DFT results

BEEF-vdW gives tetragonal NbIr in No. 123 a bulk modulus of 251 GPa. Experimentally, NbIr (P4/mmm) has a bulk modulus of 301 GPa (CuAu type).
r2SCAN gives rock-salt NaBr a bulk modulus of 22 GPa. Measurements on it find a bulk modulus of 20 GPa (298 K).
PBEsol predicts that orthorhombic Ba3Ho2P4S16 in No. 60 has a lattice constant a of 18.898 Å and a lattice constant b of 10.184 Å. In experiments on Ba3Ho2P4S16 (Pbcn), a = 19.088, b = 10.248, c = 12.565 Å (293 K, diffraction, on the paper's own axes).
DD-RSH-CAM with spin-orbit coupling gives tetragonal BaTiO3 (on the r2SCAN structure) a calculated least direct gap of 4.69 eV. In the lab, it shows a smallest direct gap of 3.13 eV (tetragonal, single crystal, 298 K, from k^2 extrapolation, optical absorption edge).
vdW-DF3-opt2 predicts that rhombohedral Na3Li(SO4)2·6H2O in No. 161 has a bulk modulus of 34 GPa.
r2SCAN gives Yb-211 (BaYb2CuO5) a volume of 13.2 Å³ per atom. Measurements on BaYb2CuO5 (Pnma) find a volume of 13.28 Å³/atom (diffraction).
PBEsol gives monoclinic WAl4 in No. 8 a lattice constant b of 17.683 Å and a cell angle β of 99.95 degrees.
vdW-DF2 gives pyrope (Mg3Al2Si3O12) a bulk modulus of 148 GPa. In experiments on Mg3Al2Si3O12 (Ia-3d), the bulk modulus is 169 GPa (pyrope, 300 K).